Calculated properties

## B6AsSb5 (P3m1)
DFT-LDA results
electron effective mass m*: 0.31 m₀

## AlInO3 (R32)
SevenNet-l3i5 (machine-learned potential) results
remark: without LO-TO splitting
highest optical phonon frequency at Γ: 672 1/cm

## NiPtSi (F-43m)
DFT (PBEsol) results
electronic DOS in a window of about ±0.2 eV centered on the Fermi energy: 0.596 states/eV per atom
avg. Fermi velocity v_F: 6.790 10⁵ m/s

## ordered SrZr0.5Ti0.5O3 (Amm2), started as Amm2
hybrid DFT (HSE06) results
computed band gap: 4.44 eV

## ordered YTa0.5Nb0.5O4 (C2), +1.2% biaxial strain in the (010) plane
DFT (PBEsol) results
lattice parameter along the a axis: 7.043 Å
unit cell dimension b: 10.80 Å
lattice constant c: 5.107 Å
theoretical density: 6.544 g/cc
nearest-neighbor distance averaged over all atoms: 1.967 Å
min. Y–1NN distance: 2.310 Å

## Ni6CoPd (P4/mmm)
MACE-MPA-0 (machine-learned potential) results
V/N: 11.6 A^3/atom

## Na2HCl (R-3m), +1% biaxial strain in the (0001) plane
PBE+D2 results
strain energy: 0.567 meV per atom
average in-plane stress (σ_xx + σ_yy)/2 (tensile > 0): 0.501 GPa

## stannite CdCu2GeSe4 (I-42m), -3.6% biaxial strain in the (001) plane
DFT (r2SCAN) results
computed band gap: 0.16 eV
observed: unstrained CdCu2GeSe4 (tetragonal stannite, I-42m): band gap 1.2 eV (single crystal, 300 K, optical absorption)